| Formula | Symmetry | System | Method | Volume [Å^3/atom] | experiment |
|---|---|---|---|---|---|
| zinc-blende CdS | - | - | r2SCAN | 25.3 | volume = 24.81 Å³/atom (diffraction) |
| cubic perovskite CaZrO3 | - | under an applied pressure of 1.5 GPa | PBEsol | 13.6 | CaZrO3 (Pm-3m) at ambient pressure: volume = 12.99 Å³/atom (diffraction) |
| WTaC2 | R-3m, rhombohedral | - | PET-OMat-S (machine-learned potential) | 10.8 | - |
| multilayer Ti3C2 MXene | - | under an applied pressure of 6 GPa | PBEsol | 11.6 | - |
| tetragonal WSi2 | I4/mmm, tetragonal | - | AM05 | 13.3 | volume = 13.48 Å³/atom (diffraction) |
| AgIn | Pm-3m, cubic | - | MACE-MPA-0 (machine-learned potential) | 21.3 | - |
| YScO3 | Pm-3m | - | CHGNet 0.3.0 (machine-learned potential) | 13.1 | - |
| RbN2 | I4/mmm, tetragonal | +1.5% isotropic strain within the (100) plane | PBEsol | 21.1 | - |